compound & space group & system & functional & result & experimental value \\
\hline
defect chalcopyrite MnGa2S4 & - & zinc-for-gallium substitution (site 2 of 2), 25% Zn substitution & mBJ & M_tot per cell 9 μB; maximum spin magnetic moment on a single atom 4.125 μB & - \\
Sb2Te3 & Pnma & - & PBE+D3(BJ) & theoretical band gap 0.35 eV & Sb2Te3 (rhombohedral tetradymite-type, R-3m): band gap = 0.24 eV (300 K, tunnelling spectroscopy) \\
ZrN(10-10) surface & P63/mmc & film 11.0 angstroms in thickness & rVV10 & vacuum work function 3.84 eV & ZrN (Fm-3m): work function = 3.9 eV \\
Pb3SeTe2(10-10) surface & P-3m1 & film 3.9 angstroms in thickness & MACE-MPA-0 (machine-learned potential) & surface energy σ 0.34 J/m^2 & - \\